According to r2SCAN, Ca₄Mg₂Sb₃As (Cm) (remark: without LO-TO splitting) has an ω_max(Γ) of 276 cm-1. At the PBEsol+SOC level, Sc₂FeRu (P4/mmm) shows a net magnetic moment μ of 0.29 Bohr magnetons per atom. According to HSE12s, Ti3Pb (P63/mmc) has an average DOS within approximately ±0.2 eV of the Fermi level of 0.881 states/eV per atom. According to PBEsol, Ta3AlB8 (P6/mmm) has a heat of formation of -0.55 eV atom⁻¹. At the PBEsol level, Zr₈CuRuRh₂ (I4/mmm) shows a lowest q = 0 optical phonon frequency ν_opt (minus sign if imaginary) of 72.54 cm-1. According to optB88-vdW, PtIr₂Si₄ (R-3m) (pressurized to 3 GPa) has a volume per atom of 15.6 Å3/atom. According to HISS+SOC, CdPbSb2 (I-42d) has a calculated bandgap of 0.00 eV. At the PET-OMat-S (machine-learned potential) level, MgSc₃Mn₂ (P4/mmm) shows an elastic tensor component C44 of 45.50 GPa, a Poisson's ratio ν_H in the Hill approximation of 0.268, a polycrystalline P-wave velocity of 4.634 km/s, a transverse elastic wave velocity in the polycrystal of 2.607 km/s and a Debye temperature (elastic) of 322.2 K. At the r2SCAN level, BaYLiAg (I4/mmm) shows a calculated bandgap of 0.00 eV. At the PET-OMAD-S (machine-learned potential) level, Mg3BN3 (P4/mmm) shows an elastic tensor component C44 of 38.15 GPa, a Poisson's ratio ν_H in the Hill approximation of 0.283, a polycrystalline P-wave velocity of 8.539 km/s, a transverse elastic wave velocity in the polycrystal of 4.697 km/s and a Debye temperature (elastic) of 707.4 K. According to optB88-vdW, hexagonal-diamond Ge (P6₃/mmc) (under biaxial strain of +1.2% in the (11-20) plane) has a strain-induced change in total energy of 2.851 meV atom⁻¹ and a ⟨σ_∥⟩ (tension positive) of 1.546 GPa. According to PET-MAD-S 1.6 (machine-learned potential), Ca₄SbTe₂Cl (I4/mmm) has a lowest q = 0 optical phonon frequency ν_opt (minus sign if imaginary) of -26.57 cm-1. According to LDA, MgCdO₂ (R3m) (under biaxial strain of +1.2% in the (0001) plane) has a calculated bandgap of 0.71 eV. According to r2SCAN, reidite (ZrSiO4) (I41/a) has a volume per atom of 9.9 Å3/atom. Measurements on it find a volume of 9.81 Å³/atom (diffraction). According to r2SCAN, MgIn₃ (Pm-3m) (remark: without LO-TO splitting) has an ω_max(Γ) of 161 cm-1. At the N12 level, Ca2AlVO6 (Fm-3m) (remark: doubtful) shows a static dielectric constant of 73.2.